| compound | symmetry | case | experiment | functional | result |
|---|---|---|---|---|---|
| AgAlTe₂ | Pmn2₁, no. 31 | (100) in-plane biaxial strain of -1.6% | - | r2SCAN meta-GGA | unit cell dimension a 4.500 Å; b lattice parameter 8.777 Å; c-axis length 6.188 Å; mass density 5.300 g/cc; mean distance to the closest neighbouring atom 2.599 Å; minimum distance from Al to its nearest neighbors 2.508 Å |
| Cs₂WO₂F₄ | C2/m, no. 12 | - | - | DFT (PBEsol) | formation energy -2.59 eV per atom |
| InAlPAs | R3m | - | - | DFT (PBEsol) | frequency of the lowest Γ-point optical mode (negative values denote imaginary frequencies) 45.88 cm⁻¹ |
| MgTe | Fm-3m | - | MgTe (P63mc): formation enthalpy = -208 kJ/mol (powder, tabulated experimental enthalpy) | r2SCAN meta-GGA | formation energy -0.98 eV per atom |